Q: What does DFT (PBEsol) give for VB<sub>2</sub> (space group R-3m)?
A: The volume is 8.7 Å^3/atom.
In the lab, VB2 (P6/mmm) shows a volume of 7.93 Å³/atom (295 K, diffraction).

Q: What does PET-OMat-S (machine-learned potential) give for VRb2KO4 (space group I-42m) (at 2.5 gigapascals)?
A: The volume is 20.0 Å^3/atom.